DFT results

When intermetallic YPt2Pd (P4/mmm) is calculated with r2SCAN meta-GGA, the lattice parameter along the a axis is 4.065 angstrom, the c lattice constant is 4.160 angstrom, the ρ_calc is 14.14 g/cm³ and the nearest-neighbor distance averaged over all atoms is 2.875 angstrom. We ran HSE06 hybrid DFT on HfNiSi2 (hafnium nickel silicide) (P4/nmm) and found that its V/N is 15 A^3/atom. We ran HSE06 hybrid DFT on InCd2NaSe2S2 (Fmm2) and found that its V/N is 28 A^3/atom. When BaAu2P4 (Fddd) is calculated with GGA-PBEsol, the lowest zone-center optical phonon frequency (negative if imaginary) is 16.83 cm⁻¹. We ran r2SCAN meta-GGA on BeCd2ZnTe4 (beryllium cadmium zinc telluride) (R3m) and found that its directionally averaged hole effective mass (harmonic mean) is 0.270 m0. We ran SCAN+rVV10 on ordered Ga0.2Al0.8P0.4As0.6 (I-4m2) and found that its formation energy is -0.6 eV atom⁻¹. When CuAcSO6 (P312) is calculated with r2SCAN meta-GGA, the V/N is 12 A^3/atom. When ordered In0.5Al0.5Se (Pnma) is calculated with DFT-LDA, the formation energy is -0.6 eV atom⁻¹. We ran optB88-vdW on ordered LiNbSe1.5S0.5 (P3m1) and found that its calculated Eg (direct) is 1.166 eV. When CsYHgF6 (cesium yttrium mercury fluoride) (P312) (-1% [0001] uniaxial strain) is calculated with r2SCAN meta-GGA, the lowest zone-center optical phonon frequency (negative if imaginary) is 48.50 cm⁻¹, the one-third of the trace of the high-frequency dielectric tensor is 2.094, the n_avg (long-wavelength limit, mean over directions) is 1.447 and the birefringence (ne − no) is -0.072. When K2Pd2PtTe4 (C2/m) is calculated with GGA-PBEsol, the formation energy is -0.6 eV atom⁻¹. We ran CAM-B3LYP on Li2MgThTe4 (lithium magnesium thorium telluride) (P2/m) and found that its elastic-constant Debye temperature TD is 182.6 K. When CaCs2S2O8 (R-3m) is calculated with GGA-PBEsol, the bulk elastic modulus is 27 GPa. When ordered Ca2Al0.5Ga1.5O5 (Fmm2) is calculated with GGA-PBEsol, the static relative permittivity is 13. When intermetallic CoGa (P213) is calculated with r2SCAN meta-GGA, the V/N is 12 A^3/atom. As measured, CoGa (Pm-3m) has a volume of 11.92 Å³/atom (diffraction). When In3AlN2Sb2 (Pm) is calculated with optB88-vdW, the electronic density of states near the Fermi level (within about 0.4 eV) is 0.272 states/eV per atom.